Simulation summary

Compound  Space group  Case  experimental value  Theory  Volume [Å³ per atom]
rock-salt LiBr  Fm-3m  -  volume 20.81 Å³/atom (diffraction)  PBE+D3(BJ)  19.5
orthorhombic Pb₂S₂SeSn  No. 44  uniaxial strain ε = +2% along [100]  -  GGA-PBEsol  26.0
Ba2TiTaO6  P4/mmm  +0.5% biaxial strain in the (001) plane  -  GGA-PBEsol  13.2
HfNbB4  P6/mmm  -  -  LAK  9.8